Calculated properties

Q: What does r²SCAN give for Os₂Si₃ (space group #60)?
A: The cell volume per atom is 14.0 Å3/atom.
In the lab, it shows a volume of 13.74 Å³/atom (diffraction).

Q: What does r²SCAN give for Zr (space group #166)?
A: The cell volume per atom is 23.6 Å3/atom.
In the lab, Zr (Im-3m) shows a volume of 23.72 Å³/atom (diffraction).

Task: estimate the r2SCAN+rVV10 result for PbLa6HfO12 (space group R-3).
Answer: cell volume per atom 17.5 Å3/atom

Task: estimate the r2SCAN+rVV10 result for Li₄Ca₃Ge₂N₆ (space group #12).
Answer: cell volume per atom 11.6 Å3/atom